DFT results

1. indium iodide (InI) (#129): HSE06 theoretical minimum vertical gap between the valence and conduction bands 1.47 eV
2. CoMn2O6 (P42/mnm): r2SCAN+U mean atomic volume 9.0 Å³/atom
3. potassium beryllium phosphide (K2BeP2) (#62): r2SCAN+rVV10 magnetic moment 0.00 μ_B/atom
4. CdCl2-type MnCl2, element: Mn: r2SCAN+U+V (U and V by linear response) highest r2SCAN+U+V on-site magnetic moment 4.56 Bohr magnetons
5. Th3Ge2Se2 (#43): r2SCAN+rVV10 density ρ 9.38 g/cm3, energy of cohesion 6.04 eV per atom, D(EF) 0.062 per eV per atom
6. Ba2CuTcO5 (Pmmm): r²SCAN theoretical energy gap 0.00 eV
7. Mn2VO6 (P21): r2SCAN+U mean atomic volume 9.5 Å³/atom
8. YHSe (#194): GGA-PBE density ρ 5.57 g/cm3, ΔE vs. competing phases 31 meV atom⁻¹, energy of cohesion 4.45 eV per atom
9. BiCrO3 (R3c): r2SCAN+U maximum altermagnetic spin splitting 0.26 eV, average AM spin splitting 0.046 eV, energy of the lowest non-altermagnetic order relative to the lowest altermagnetic order 3.8 meV per magnetic atom
10. cesium mercury tantalum oxide (Cs2HgTa2O7) (#44): r²SCAN magnetic moment 0.00 μ_B/atom
11. potassium barium antimonide (KBaSb) (#62): an optimally tuned hybrid with spin-orbit coupling theoretical energy gap 1.66 eV
12. zirconium tantalum cobalt boride (ZrTa2CoB6) (#38): r²SCAN modulus of rigidity 190 GPa, Young's modulus 462 GPa
13. SnBrCl (#38): optB86b-vdW mean atomic volume 27.2 Å³/atom
14. silver fluoride (Ag3F8) (#2): HSE06 theoretical minimum vertical gap between the valence and conduction bands 2.54 eV, density ρ 4.61 g/cm3
15. Pb3P2O8 (#5): GGA-PBE density ρ 6.65 g/cm3, ΔE vs. competing phases 20 meV atom⁻¹, energy of cohesion 5.00 eV per atom [experimental value: Pb3P2O8 (C2/c): density 7.45 g/cm³]
16. cobalt manganese oxide (CoMnO2) (#26): r2SCAN+U density ρ 4.80 g/cm3, ΔE vs. competing phases 15 meV atom⁻¹
17. CuSO4·H2O (#15): a test of r2SCAN+rVV10's magnetic order (no splitting calculated) average altermagnetic spin splitting (HSE06) 0.000 eV
18. lithium magnesium vanadium oxide (LiMgVO4) (#63): r²SCAN formation energy from the elements -2.73 eV per atom
19. europium gold germanide (EuAuGe) (#187): r²SCAN bulk modulus K 65 GPa
20. Ti3NTe (Cmcm): r²SCAN density ρ 6.30 g/cm3, ΔE vs. competing phases 107 meV atom⁻¹, energy of cohesion 5.31 eV per atom, D(EF) 0.79 per eV per atom
21. CsFeF4 (P4/mmm), transition: Néel: PBE force theorem Curie–Weiss temperature from the magnetic force theorem -832 K, force-theorem magnon bandwidth 116 meV, magnon speed vm (force theorem) 49.0 km/s [experimental value: CsFeF4 (α): Curie-Weiss temperature -390 K (high-temperature fit)]
22. Li2HfTeO6 (R3): r2SCAN+D3 theoretical energy gap 4.05 eV [experimental value: band gap 3.98 eV (powder)]
23. CsCl-type RbI (#221): r²SCAN magnetic moment 0.00 μ_B/atom
24. GeSi2O6 (#96): r²SCAN density ρ 2.90 g/cm3, ΔE vs. competing phases 36 meV atom⁻¹, energy of cohesion 5.95 eV per atom
25. BaCsPS4 (#11): GGA-PBE mean atomic volume 32.0 Å³/atom
26. ferroelectric LiTaO3 (R3c): r²SCAN modulus of rigidity 92.8 GPa, Young's modulus 226 GPa [experimental value: shear modulus 92.02 GPa (trigonal, 298 K, Hill average of single-crystal elastic constants), Young's modulus 200 GPa (approximate value)]
27. MnRb2GeCl6 (#225): r²SCAN theoretical energy gap 2.61 eV
28. CsCrC2O6 (#148): PBEsol+DMFT at 600 K magnetic-ion contribution to the states at the poorer edge of the DMFT gap (0 if there is no gap or a wide band sets it) 67 %, average long-lived magnetic moment of the Cr atoms from DMFT 3.0 Bohr magnetons
29. Pb2MnHfO6 (Fm-3m): r²SCAN formation energy from the elements -2.22 eV per atom
30. Li5CuN2 (Pmmm): HSE06 mean atomic volume 10.6 Å³/atom
31. cesium gold bromide (CsAuBr4) (#15): r2SCAN+rVV10 magnetic moment 0.00 μ_B/atom
32. magnesium scandium telluride (MgScTe2) (#160): r²SCAN formation energy from the elements -1.09 eV per atom